Simulation summary

formula, symmetry, case, method, remark, result, experiment
YCo2Ge2(100), "I4/mmm, No. 139", 7.8 Å thick layer, r2SCAN+rVV10, -, work function Φ 4.40 eV, -
Ta2Re2W3, "Cm, No. 8", -, BEEF-vdW, -, mean density of states in a window of roughly ±0.4 eV centred on EF 0.520 states/eV per atom, -
TiCu2(10-10), "P6_3/mmc, No. 194", 4.2 Å thick layer, DFT (PBEsol), -, mean density of states in a window of roughly ±0.2 eV centred on EF 0.940 states/eV per atom; spin polarization near the Fermi level 10.87 %; highest spin magnetic moment among all atomic sites 0.602 Bohr magnetons, -
ZrSHBr, R3m, -, rVV10, -, average electron effective mass 0.87 m₀, -
Sc2Ag2SnS6, "C2/m, No. 12", "neutral antisite Ag on the Sc sublattice, relative to the pure elements, supercell of 33 atoms", MS1, doubtful: it includes the strain energy of another functional's geometry, defect formation energy 5.92 eV, -
Ag2ZnSiTe4, "I-42m, No. 121", "Si-site B, substitution level 1/5", r2SCAN meta-GGA, -, theoretical largest Eg near the Fermi energy 0.523 eV; theoretical energy gap between occupied and unoccupied states 0.000 eV, -
PbTe, P63/mmc, -, r2SCAN meta-GGA, -, theoretical band gap 0.37 eV, "PbTe (phase not stated): band gap 0.3 eV (298 K, from conductivity slope or optical absorption edge, not stated which)"
Hf2C(11-20), "R-3m, No. 166", 6.5 Å thick layer, r2SCAN meta-GGA, -, theoretical band gap 0.00 eV, -
Mo3Pt2Cu3, "P-4m2, No. 115", -, r2SCAN+SOC, -, mean density of states in a window of roughly ±0.4 eV centred on EF 0.595 states/eV per atom, -
MoWFe6Si4, "I4/mmm, No. 139", -, SevenNet-l3i5 (machine-learned potential), -, Voigt–Reuss–Hill shear modulus 74.63 GPa; Hill-averaged Young's modulus 200.2 GPa; frequency of the highest optical mode at Γ in the computed cell 366.6 cm^-1; enthalpy of mixing ΔH_mix from the P4/mmm end members WFe3Si2 and MoFe3Si2 2.899 meV atom⁻¹; Poisson's ratio from the Hill-averaged bulk and shear moduli 0.341; polycrystalline longitudinal elastic wave velocity vl 6.017 km/s, -
Mg2TaPd9, "P4/mmm, No. 123", "Mg-site Cd, substitution level 1/8", r2SCAN meta-GGA, -, ΔE_sub 0.70 eV, -
BaCaAsF(100), "P4/nmm, No. 129", 9.4 Å thick layer, SevenNet-l3i5+D3(BJ) (machine-learned potential), -, surface formation energy 0.53 J m⁻², -
Ti2CSb, R-3m, -, LDA (VWN), -, mean density of states in a window of roughly ±0.2 eV centred on EF 0.867 states/eV per atom; average Fermi velocity 3.683 10⁵ m/s, -
In6PAs5, R3, "neutral As-on-In antisite (site 4 of 4), 48-atom cell, from the pure elements", r2SCAN meta-GGA, -, defect formation energy 2.01 eV, -
ordered Mg2In2.5Ga0.5, "P-1, No. 2", "neutral vacancy on the In sublattice (next to 1 Ga, 4 In and 7 Mg), 30-atom simulation cell", DFT (PBEsol), -, mean density of states in a window of roughly ±0.4 eV centred on EF 0.396 states/eV per atom, -
Ru3Ge, P63/mmc, -, HISS, -, volume 13.3 A^3/atom, -
CdPbSn2Be2Se6, "Pm, No. 6", -, DFT-LDA, -, theoretical band gap 0.00 eV, -
Mg5Pd4In4(110), "I4/m, No. 87", 8.6 Å thick layer, vdW-DF2, doubtful, mean density of states in a window of roughly ±0.2 eV centred on EF 0.373 states/eV per atom, -
Mg2AuAg, Fm-3m, "(110) surface, 11.5 Å film", WC, doubtful: it includes the strain energy of another functional's geometry, surface formation energy 0.97 J m⁻², -
BaY2NiO5, "Immm, No. 71", -, HSE06 hybrid DFT, not the ground state, highest spin magnetic moment among all atomic sites 1.695 Bohr magnetons, -
Co2AgAl4, R-3m, -, PBEsol+DMFT, -, largest lasting magnetic moment of any d shell in the paramagnetic regime 0.357 Bohr magnetons; maximum instantaneous local moment of a d shell 1.393 Bohr magnetons, -
Zr3Fe2Rh, -, "thin film exposing the (110) face, t_film ≈ 9 Å, surface ∥ parent {110}_cubic, outermost Fe → Ni", HSE06 hybrid DFT, -, theoretical band gap 0.00 eV, -
Nb3SBr7, "P3m1, No. 156", -, r2SCAN+D3(BJ), -, volume 25.2 A^3/atom, -
Au9Sn(100), "C2/m, No. 12", 9.3 Å thick layer, HSE06 hybrid DFT, -, theoretical band gap 0.00 eV, -
RbCuO2(100), "Cmcm, No. 63", 7.3 Å thick layer, HISS, -, theoretical Eg^dir 3.458 eV, -
MoAl5, P6322, "Ir substituting for Al (site 2 of 3), 1 in 40", HSE06 hybrid DFT, -, mean density of states in a window of roughly ±0.4 eV centred on EF 0.237 states/eV per atom, -
CrIr2Pd, "R-3m, No. 166", -, rMS-RPBEl, -, mean density of states in a window of roughly ±0.2 eV centred on EF 0.852 states/eV per atom; average Fermi velocity 4.953 10⁵ m/s, -
InGa2AlO6, C2/c, -, DFT (PBEsol), -, Voigt–Reuss–Hill shear modulus 72.95 GPa; Hill-averaged Young's modulus 191.8 GPa; Poisson's ratio from the Hill-averaged bulk and shear moduli 0.314; polycrystalline longitudinal elastic wave velocity vl 6.892 km/s; vt (polycrystal) 3.587 km/s, -
HgCoC4N4S4, "I-4, No. 82", -, r2SCAN meta-GGA, -, cell parameter a 11.10 Å; c 4.588 Å, a = 11.109 Å (X-ray diffraction)
BaLa5Sb6(010), "C2/m, No. 12", 20.8 Å thick layer, HSE06 hybrid DFT, doubtful: it includes the strain energy of another functional's geometry, surface formation energy 0.84 J m⁻², -
LaRhGa4SiGe, "P4mm, No. 99", -, HSE06 hybrid DFT, -, theoretical band gap 0.00 eV, -
TaMo3ReS10, Cm, "sheet, 1 layer", HSE06+D3(BJ), doubtful: it includes the strain energy of another functional's geometry, enthalpy of formation -0.91 eV/atom, -